Computed values

With Stillinger-Weber (force field), we obtain for ordered Cd₀.₂₅Zn₀.₇₅Te (P4̄3m, #215) a Voigt–Reuss–Hill shear modulus of 21.63 GPa, an isotropic Young's modulus in the Voigt–Reuss–Hill (VRH) scheme of 57.19 GPa, a c11 of 76.47 GPa, a c12 of 42.04 GPa, a c44 of 25.21 GPa and a Poisson's ratio from the Hill-averaged bulk and shear moduli of 0.322. With PET-OMat-S (machine-learned potential), we obtain for CaSi₂Tl₂ (P4mm, #99) a Voigt–Reuss–Hill shear modulus of 19.57 GPa, an isotropic Young's modulus in the Voigt–Reuss–Hill (VRH) scheme of 49.91 GPa, a c11 of 55.52 GPa, a c12 of 29.40 GPa, a c13 of 25.74 GPa and a c33 of 60.27 GPa. Calculations on As₂In₃P (Imm2, #44) with SevenNet-l3i5 (machine-learned potential) yield a Voigt–Reuss–Hill shear modulus of 24.77 GPa, an isotropic Young's modulus in the Voigt–Reuss–Hill (VRH) scheme of 63.86 GPa, a Poisson's ratio from the Hill-averaged bulk and shear moduli of 0.289, a theoretical Vickers hardness (Hv, empirical model) of 3.741 GPa, an aggregate compressional wave velocity VP of 4.052 km s⁻¹ and a polycrystalline transverse sound velocity of 2.207 km s⁻¹. With CHGNet 0.3.0 (machine-learned potential), we obtain for rock-salt CrN (Fm-3m) (remark: not the ground state) a Voigt–Reuss–Hill shear modulus of 44.78 GPa, an isotropic Young's modulus in the Voigt–Reuss–Hill (VRH) scheme of 123.0 GPa, a c11 of 264.9 GPa, a c12 of 111.4 GPa, a c44 of 30.74 GPa and a Poisson's ratio from the Hill-averaged bulk and shear moduli of 0.374. In experiments on it, the Young's modulus is 400 GPa (B1-NaCl). In experiments on CrN (Fm-3m), the C11 is 540 GPa (film, X-ray diffraction strain analysis of a polycrystalline coating) and the Poisson's ratio is 0.22 (film). Calculations on Lu3ZrS4 (Pm-3m) with SevenNet-0 (machine-learned potential) yield a Voigt–Reuss–Hill shear modulus of 19.42 GPa, an isotropic Young's modulus in the Voigt–Reuss–Hill (VRH) scheme of 55.31 GPa, a c11 of 220.2 GPa, a c12 of 72.34 GPa, a c44 of 4.20 GPa and a Poisson's ratio from the Hill-averaged bulk and shear moduli of 0.424. With PET-MAD-S 1.6 (machine-learned potential), we obtain for ordered Si₀.₅Ge₀.₅ (P3̄m1, #164) a Voigt–Reuss–Hill shear modulus of 49.93 GPa, an isotropic Young's modulus in the Voigt–Reuss–Hill (VRH) scheme of 123.2 GPa, a c11 of 148.6 GPa, a c12 of 49.77 GPa, a c13 of 30.27 GPa and a c33 of 174.6 GPa. Calculations on ordered W₀.₅Mo₀.₅Al₅ (P312, #149) with PET-MAD-S 1.6 (machine-learned potential) yield a Voigt–Reuss–Hill shear modulus of 88.42 GPa, an isotropic Young's modulus in the Voigt–Reuss–Hill (VRH) scheme of 215.4 GPa, a c11 of 235.9 GPa, a c12 of 79.42 GPa, a c13 of 61.59 GPa and a c33 of 270.8 GPa. With PET-MAD-S 1.6 (machine-learned potential), we obtain for Ba (Im-3m) a Voigt–Reuss–Hill shear modulus of 6.54 GPa, an isotropic Young's modulus in the Voigt–Reuss–Hill (VRH) scheme of 15.69 GPa, a c11 of 14.11 GPa, a c12 of 6.02 GPa, a c44 of 9.02 GPa and a Poisson's ratio from the Hill-averaged bulk and shear moduli of 0.200. Experimentally, Ba (Im-3m) has a shear modulus of 4.84 GPa, a Young's modulus of 12.8 GPa (A2, 298 K), a C11 of 12.6 GPa (single crystal), a C12 of 8 GPa (single crystal), a C44 of 9.5 GPa (single crystal) and a Poisson's ratio of 0.28 (bcc, polycrystal, derived from measured elastic moduli). With EAM (force field), we obtain for hcp Ag a Voigt–Reuss–Hill shear modulus of 30.09 GPa, an isotropic Young's modulus in the Voigt–Reuss–Hill (VRH) scheme of 82.39 GPa, a c11 of 152.6 GPa, a c12 of 92.89 GPa, a c13 of 68.86 GPa and a c33 of 178.0 GPa. Measurements on Ag (fcc, Fm-3m) find a shear modulus of 30.3 GPa. Measurements on Ag (phase not stated) find a Young's modulus of 80 GPa (polycrystal, 77 K, tape vacuum annealed at 800 C, mainly {110}<uvw> texture, tensile test). With SevenNet-0 (machine-learned potential), we obtain for Cu₃InO₂ (Pmma, #51) a Voigt–Reuss–Hill shear modulus of 13.04 GPa, an isotropic Young's modulus in the Voigt–Reuss–Hill (VRH) scheme of 36.97 GPa, a Poisson's ratio from the Hill-averaged bulk and shear moduli of 0.417, an aggregate compressional wave velocity VP of 3.830 km s⁻¹, a polycrystalline transverse sound velocity of 1.442 km s⁻¹ and a θD from the mean sound velocity of 198.0 K. Calculations on Sn3GeSi2N8 (C2) with PET-OMAD-S (machine-learned potential) yield a Voigt–Reuss–Hill shear modulus of 67.04 GPa and an isotropic Young's modulus in the Voigt–Reuss–Hill (VRH) scheme of 174.5 GPa. With DFT-PBE, we obtain for ScAl3N4 (Pm-3m) a Voigt–Reuss–Hill shear modulus of 183.2 GPa, an isotropic Young's modulus in the Voigt–Reuss–Hill (VRH) scheme of 433.8 GPa, a c11 of 393.8 GPa, a c12 of 146.3 GPa and a c44 of 238.2 GPa. Calculations on Hf3Si3P8 (C2) with PET-OMat-S+D3(BJ) (machine-learned potential) yield a Voigt–Reuss–Hill shear modulus of 36.55 GPa, an isotropic Young's modulus in the Voigt–Reuss–Hill (VRH) scheme of 94.70 GPa, a Poisson's ratio from the Hill-averaged bulk and shear moduli of 0.295, an aggregate compressional wave velocity VP of 4.853 km s⁻¹, a polycrystalline transverse sound velocity of 2.616 km s⁻¹ and a θD from the mean sound velocity of 324.3 K. Calculations on HfNbO₈TaV (Cmm2, #35) with PET-OMat-S (machine-learned potential) yield a Voigt–Reuss–Hill shear modulus of 84.71 GPa, an isotropic Young's modulus in the Voigt–Reuss–Hill (VRH) scheme of 222.1 GPa, a Poisson's ratio from the Hill-averaged bulk and shear moduli of 0.311, an aggregate compressional wave velocity VP of 6.571 km s⁻¹, a polycrystalline transverse sound velocity of 3.442 km s⁻¹ and a θD from the mean sound velocity of 497.7 K. With PET-OMat-S (machine-learned potential), we obtain for AsHgSe₂ (R3̄m, #166) a Voigt–Reuss–Hill shear modulus of 11.87 GPa, an isotropic Young's modulus in the Voigt–Reuss–Hill (VRH) scheme of 33.10 GPa, a c11 of 82.80 GPa, a c12 of 38.57 GPa, a c13 of 39.51 GPa and a c33 of 72.49 GPa. Calculations on AuBe (R3̄m, #166) with DFT-PBE (remark: doubtful) yield a Voigt–Reuss–Hill shear modulus of 62.86 GPa and an isotropic Young's modulus in the Voigt–Reuss–Hill (VRH) scheme of 173.8 GPa. With PET-OMat-S (machine-learned potential), we obtain for C₂NbSi (P3m1, #156) a Voigt–Reuss–Hill shear modulus of 58.23 GPa, an isotropic Young's modulus in the Voigt–Reuss–Hill (VRH) scheme of 158.2 GPa, a c11 of 322.2 GPa, a c12 of 108.6 GPa, a c13 of 111.5 GPa and a c33 of 375.0 GPa. Calculations on AsGaNi (F4̄3m, #216) with SevenNet-0 (machine-learned potential) yield a Voigt–Reuss–Hill shear modulus of 7.29 GPa, an isotropic Young's modulus in the Voigt–Reuss–Hill (VRH) scheme of 21.36 GPa, a c11 of 124.5 GPa, a c12 of 95.06 GPa, a c44 of 4.36 GPa and a Poisson's ratio from the Hill-averaged bulk and shear moduli of 0.466. Calculations on AlIn₂P₃ (P3m1, #156) (fixed In₂AlAs₃ cell) with PET-OMAD-S+D3(BJ) (machine-learned potential) yield a Voigt–Reuss–Hill shear modulus of 32.90 GPa, an isotropic Young's modulus in the Voigt–Reuss–Hill (VRH) scheme of 79.78 GPa, a c11 of 94.58 GPa, a c12 of 24.74 GPa, a c13 of 18.30 GPa and a c33 of 104.4 GPa. Calculations on AgLaSb₂ (P4/nmm, #129) with DFT-PBEsol yield a Voigt–Reuss–Hill shear modulus of 35.41 GPa, an isotropic Young's modulus in the Voigt–Reuss–Hill (VRH) scheme of 91.00 GPa, a c11 of 120.5 GPa, a c12 of 56.90 GPa, a c13 of 53.21 GPa and a c33 of 81.47 GPa. With PET-OMat-S (machine-learned potential), we obtain for ScN (Fm-3m) (on the lattice of InN) a Voigt–Reuss–Hill shear modulus of 100.1 GPa, an isotropic Young's modulus in the Voigt–Reuss–Hill (VRH) scheme of 231.2 GPa, a c11 of 187.8 GPa, a c12 of 73.72 GPa, a c44 of 145.8 GPa and a Poisson's ratio from the Hill-averaged bulk and shear moduli of 0.155. With DFT-PBEsol, we obtain for simple cubic Ge (Pm3̄m, #221) (remark: doubtful: the k-mesh, or the interpolation on it, may be too coarse) a Voigt–Reuss–Hill shear modulus of 26.30 GPa, an isotropic Young's modulus in the Voigt–Reuss–Hill (VRH) scheme of 71.04 GPa, a c11 of 177.9 GPa and a c12 of 29.92 GPa. Experimentally, Ge (Fd-3m) has a shear modulus of 56.4 GPa (isotropic-solid value) and a Young's modulus of 132 GPa. Calculations on ordered Hg₀.₂Zn₀.₈S (R3m, #160) with Stillinger-Weber (force field) yield a Voigt–Reuss–Hill shear modulus of 23.87 GPa, an isotropic Young's modulus in the Voigt–Reuss–Hill (VRH) scheme of 65.12 GPa, a c11 of 111.8 GPa, a c12 of 61.08 GPa, a c13 of 63.25 GPa and a c33 of 122.0 GPa. With PET-OMat-S+D3(BJ) (machine-learned potential), we obtain for SSbScTe₂ (R3m, #160) a Voigt–Reuss–Hill shear modulus of 24.35 GPa, an isotropic Young's modulus in the Voigt–Reuss–Hill (VRH) scheme of 60.58 GPa, a c11 of 76.60 GPa, a c12 of 27.53 GPa, a c13 of 21.36 GPa and a c33 of 63.74 GPa.